Formula  Symmetry  Case  observed  Theory  Calculated band gap [eV]
orthorhombic Y6Zn5Al  Cmmm  (010) surface plane, 7.5 Å thin film  -  r²SCAN  0.0
monoclinic MgGeO3 (magnesium metagermanate)  P2_1/m  -  MgGeO3 (Pbca): optical gap 5.68 eV (polycrystal, 295 K, diffuse reflectance)  HSE06+D3  5.2
cubic CaCu3Si4O12  Im-3  -  -  PBEsol  0.9
tetragonal Sc2In3  P4/m  (100) surface plane, 3.5 Å thin film  -  LDA  0.0